orthorhombic Nb$_2$O$_5$ [Pmmn], +1% strain applied along the [001] axis
functional: GGA-PBEsol
cell volume per atom: 14.0 Å³ per atom
experiment: unstrained Nb2O5 (C2/c): volume = 11.91 Å³/atom (diffraction)

rhombohedral NaScSe$_2$ [R$\bar{3}$m]
functional: LDA
cell volume per atom: 21.7 Å³ per atom

trigonal HfSnSSe$_3$ [P3m1], (0001) biaxial strain, ε = -1%
functional: r2SCAN+D3(BJ)
cell volume per atom: 24.5 Å³ per atom

cubic Ba$_2$SnTiO$_6$ [Fm$\bar{3}$m]
functional: rigid-ion Morse (force field)
cell volume per atom: 13.4 Å³ per atom

monoclinic ZrBr$_4$ [P2/c]
functional: PET-OMat-S+D3(BJ) (machine-learned potential)
cell volume per atom: 32.4 Å³ per atom

InGaZnO4 [R3m], +0.75% biaxial strain in the (0001) plane
functional: PBE+D3(BJ)
cell volume per atom: 12.2 Å³ per atom

monoclinic SnGe$_3$Se$_4$ [Cm]
functional: PET-OMat-S (machine-learned potential)
cell volume per atom: 25.1 Å³ per atom

orthorhombic Ga$_2$AlP$_3$ [C222], (010) biaxial strain, ε = +1.5%
functional: PET-OMAD-S (machine-learned potential)
cell volume per atom: 20.5 Å³ per atom

Tb2Gd2Ni3 [P-3]
functional: PBE+U
cell volume per atom: 22.0 Å³ per atom

rhombohedral HfZr$_2$NbN$_4$ [R3m]
functional: r²SCAN
cell volume per atom: 11.7 Å³ per atom

orthorhombic HfZr$_2$TiO$_8$ [C222], (001) biaxial strain, ε = +3%
functional: PET-OMAD-S (machine-learned potential)
cell volume per atom: 13.6 Å³ per atom

rhombohedral NaBiS$_2$ [R$\bar{3}$m]
functional: PBE+D3
cell volume per atom: 24.1 Å³ per atom

rhombohedral PbZnTe$_2$ [R$\bar{3}$m]
functional: LDA
cell volume per atom: 26.8 Å³ per atom

wurtzite CdS [P63mc], -2.4% biaxial strain in the (0001) plane
functional: PET-MAD-S 1.6+D3(BJ) (machine-learned potential)
cell volume per atom: 24.4 Å³ per atom
experiment: unstrained CdS (P63mc): volume = 25.12 Å³/atom (diffraction)

In2O3 [R-3]
functional: GGA-PBE
cell volume per atom: 13.9 Å³ per atom
experiment: In2O3 (R-3c): volume = 12.61 Å³/atom (diffraction)

PdPtSn8 [C222], +3% uniaxial strain along [100]
functional: r²SCAN
cell volume per atom: 24.4 Å³ per atom

rocksalt GeSe
functional: GGA-PBEsol
cell volume per atom: 21.5 Å³ per atom
experiment: GeSe (Pnma): volume = 22.91 Å³/atom (diffraction)

orthorhombic Ti$_2$WRu$_3$ [Cmmm]
functional: PET-MAD-S 1.6 (machine-learned potential)
cell volume per atom: 14.8 Å³ per atom

monoclinic Al$_5$InGa$_2$Sb$_2$As$_6$ [Pm]
functional: GGA-PBEsol
cell volume per atom: 24.9 Å³ per atom

orthorhombic TaMoSe$_4$ [Pmmn], (010) biaxial strain, ε = +1.5%
functional: PBE+D3(BJ)
cell volume per atom: 20.9 Å³ per atom

trigonal Mg$_2$GeO$_4$ [P$\bar{3}$m1], (0001) biaxial strain, ε = -1%
functional: GGA-PBE
cell volume per atom: 11.2 Å³ per atom
experiment: unstrained Mg2GeO4 (Fd-3m): volume = 10.01 Å³/atom (diffraction)

AlGa3P4 [P-43m], +3% biaxial strain in the (001) plane
functional: GFN1-xTB (tight binding)
cell volume per atom: 22.9 Å³ per atom

rhombohedral CdZnSi$_2$O$_6$ [R3], (0001) biaxial strain, ε = +3%
functional: r²SCAN
cell volume per atom: 10.2 Å³ per atom

hexagonal Ni$_4$Ge$_3$Si$_3$ [P$\bar{6}$m2]
functional: GGA-PBE
cell volume per atom: 14.1 Å³ per atom

tetragonal GeSb$_2$S$_4$ [I$\bar{4}$m2], 1 GPa
functional: SevenNet-l3i5 (machine-learned potential)
cell volume per atom: 23.4 Å³ per atom

orthorhombic BaCo$_2$CN [Fmmm], (001) biaxial strain, ε = -3%
functional: GGA-PBEsol
cell volume per atom: 15.9 Å³ per atom

monoclinic Hf$_2$W$_2$N$_5$ [C2/m]
functional: PET-OMat-S (machine-learned potential)
cell volume per atom: 11.5 Å³ per atom

rhombohedral TiMoN$_2$ [R$\bar{3}$m]
functional: PET-OMAD-S (machine-learned potential)
cell volume per atom: 9.6 Å³ per atom

orthorhombic WMoSe$_6$ [Pmma], 1 GPa
functional: PBE+D3(BJ)
cell volume per atom: 31.0 Å³ per atom

L11 CoPt [R-3m], spins alternating (10-11) planes
functional: GGA-PBEsol
cell volume per atom: 13.0 Å³ per atom
experiment: CoPt (P4/mmm): volume = 13.34 Å³/atom (diffraction)

cubic MgZnRh$_4$O$_8$ [F$\bar{4}$3m]
functional: MACE-MPA-0 (machine-learned potential)
cell volume per atom: 11.6 Å³ per atom

anticotunnite Rb$_2$S
functional: SevenNet-l3i5+D3(BJ) (machine-learned potential)
cell volume per atom: 34.7 Å³ per atom
experiment: Rb2S (Fm-3m): volume = 37.31 Å³/atom (diffraction)